Computed values

DFT-LDA run on PoSe2 [P-1] (remark: doubtful: the gap is so narrow that the bands may be crossed or inverted) finished: calculated energy gap = 0.04 eV
DFT (PBEsol) run on FeNiF6 [R-3] finished: formation energy = -1.85 eV per atom
WC run on aluminum finished: average volume per atom = 16.1 Å³ per atom [measured: volume 16.60 Å³/atom (diffraction)]
r2SCAN meta-GGA run on InVSe2 [P-6m2] (remark: without LO-TO splitting) finished: ω_max(Γ) = 378 cm-1
DFT (PBEsol) run on CoNiGeSi3 [R3m], +0.8% uniaxial strain along [0001] finished: frequency of the lowest Γ-point optical mode (negative values denote imaginary frequencies) = 103.3 cm-1
r2SCAN meta-GGA run on ZrTiS4 [Imma] finished: calculated density = 3.391 g cm⁻³, average nearest-neighbor distance = 2.464 Å, lattice parameter a = 7.004 Å, b-axis lattice constant = 7.371 Å, c-axis lattice parameter = 10.14 Å, mean Ti–neighbor distance (6 nearest neighbors) = 2.446 Å
vdW-DF run on Mg2PH [R-3m] (remark: without LO-TO splitting) finished: ω_max(Γ) = 1623 cm-1
HSE06 hybrid DFT run on TiRh3 [Pm-3m], -3% uniaxial strain along [111] finished: average volume per atom = 13.5 Å³ per atom [measured: unstrained TiRh3 (Pm-3m): volume 13.96 Å³/atom (diffraction)]